Computed values

theta-Al2O3 (+1% [010] uniaxial strain, lateral dimensions fixed) was studied in GGA-PBE, where its strain energy E_s equals 1.144 meV/atom and its axial stress under uniaxial loading (tensile positive) equals 3.758 GPa.

LiBSe2 (R3m) was studied in GGA-PBE, where its calculated band gap equals 0.00 eV.

NaGeI3 (Pm-3m, No. 221) was studied in HSE06@PBE, where its calculated band gap equals 0.61 eV.

Cd6Se5Te (R3, No. 146) was studied in PBE0@PBE, where its calculated band gap equals 2.12 eV.

Ti2SiO6 (C2) (-2% uniaxial strain along [001]) was studied in GGA-PBE, where its calculated band gap equals 3.59 eV.

GaAl2N3 (Pm, No. 6) (under uniaxial strain of -0.5% in the [010] direction) was studied in GGA-PBE, where its electron effective mass m* equals 0.26 mₑ.

In the lab, Ge (Fd-3m) shows a highest zone-centre phonon of 300 cm⁻¹ (at room temperature, by Raman spectroscopy, on intrinsic Ge). beta-tin Ge was studied in MACE-MPA-0 (machine-learned potential) (remark: without LO-TO splitting), where its ω_max(Γ) equals 131 cm^-1.

Within PBE0@PBE, PbFCl-type SrFCl (+3% [100] uniaxial strain, lateral dimensions fixed) is found to have a calculated direct gap E_g,dir of 8.137 eV.

LaYAl2O6 (R32) (-1.5% biaxial strain in the (0001) plane) was studied in HSE06@PBE, where its calculated band gap equals 6.53 eV.

Within WC, Li2PbNSb (P4/mmm) is found to have an electronic density of states near the Fermi level (within about 0.2 eV) of 0.654 states/eV per atom.

Within GGA-PBE, Bi2RuFeO6 (R3) (-2.4% biaxial strain in the (0001) plane) (remark: not the ground state) is found to have an a-axis length of 5.527 Å, a c-axis lattice parameter of 14.38 Å, a density of 8.784 g/cm^3, a nearest-neighbor distance averaged over all atoms of 2.071 Å, a shortest Fe–neighbor distance in the first coordination shell of 1.964 Å and a longest center-to-vertex distance in the Fe coordination polyhedron of 2.168 Å.

Ba2ZrTiO6 (P4/mmm, No. 123) was studied in r2SCAN+rVV10, where its calculated direct gap E_g,dir equals 2.431 eV.

Within TPSS, Sn2PbSi (Pmm2, No. 25) (remark: doubtful) is found to have an electronic density of states near the Fermi level (within about 0.2 eV) of 0.091 states/eV per atom.

When InN (Fm-3m) is measured, the bulk modulus is 170 GPa. Within GGA-PBE, rock salt InN is found to have a compression modulus of 154 GPa.

Sr2AlNbO6 (P4/mmm, No. 123) was studied in GGA-PBE, where its average volume per atom equals 12.3 Å3/atom.

HgLaTe2 (R-3m, No. 166) was studied in SevenNet-0 (machine-learned potential), where its formation energy per atom equals -0.90 eV atom⁻¹.